First-principles data

| crystal | space group | case | functional | remark | volume [Å^3/atom] | measured |
|---|---|---|---|---|---|---|
| hcp Ni | P6₃/mmc, hexagonal | - | HSE06 | doubtful: the cell isn't fully relaxed | 12 | Ni (Fm-3m): volume = 10.94 Å³/atom (293 K, diffraction) |
| ZnHgO2 | C2/c | -4.5% biaxial strain in the (001) plane | optPBE-vdW | - | 14 | - |
| ZrHf₂CuN | P4/mmm, tetragonal | - | LDA | - | 16 | - |
| Ga2Al2N3As | Cm | - | HSE06 | - | 13 | - |